Calculated properties

We ran GGA-PBE on zinc-blende GaP in F-43m and found that its average volume per atom is 20.9 Å^3/atom. In experiments on it, the volume is 20.24 Å³/atom (diffraction).

We ran DFT-LDA on Ga2PSb in P3m1 and found that its average volume per atom is 23.8 Å^3/atom.

When stishovite (SiO2) is calculated with MACE-MPA-0+D3(BJ) (machine-learned potential), the average volume per atom is 8.0 Å^3/atom. Measurements on it find a volume of 7.75 Å³/atom (diffraction).

We ran PBE+D3 on GaAl2AsP2 in Imm2 and found that its average volume per atom is 21.5 Å^3/atom.

When SnGe3 in P3m1 is calculated with GGA-PBEsol, the average volume per atom is 25.7 Å^3/atom.

We ran PET-MAD-S 1.6 (machine-learned potential) on alpha-RbAlF4 in P4/mbm and found that its average volume per atom is 13.7 Å^3/atom. Experiment gives it a volume of 13.84 Å³/atom (diffraction).

When BaHfCCl in R3m is calculated with GGA-PBE, the average volume per atom is 20.9 Å^3/atom.

We ran SevenNet-l3i5 (machine-learned potential) on Pt2GeSi in Pmma and found that its average volume per atom is 15.5 Å^3/atom.

We ran GGA-PBE on HgZnO2 in P3m1 and found that its average volume per atom is 14.9 Å^3/atom.

We ran r2SCAN meta-GGA on PbSnSe2 in Pmm2 and found that its average volume per atom is 28.8 Å^3/atom.

When TaNb5N6 in P-62m is calculated with r2SCAN meta-GGA, the average volume per atom is 10.7 Å^3/atom.

We ran DFT-LDA on B2 MgAu in Pm-3m and found that its average volume per atom is 16.7 Å^3/atom. Measurements on it find a volume of 17.48 Å³/atom (diffraction).

When TaC in F-43m is calculated with DFT-LDA, the average volume per atom is 13.6 Å^3/atom. Measurements on TaC (Fm-3m) find a volume of 11.04 Å³/atom (diffraction).

When purple plague (AuAl2) in Fm-3m is calculated with SevenNet-l3i5 (machine-learned potential), the average volume per atom is 18.6 Å^3/atom. As measured, it has a volume of 18.00 Å³/atom (diffraction).

We ran MACE-MPA-0 (machine-learned potential) on Sr2HfSnO6 in I4/m and found that its average volume per atom is 13.8 Å^3/atom.

We ran PBE+U on β-Mn2V2O7 in C2/m and found that its average volume per atom is 13.4 Å^3/atom. When it is measured, the volume is 12.85 Å³/atom (diffraction).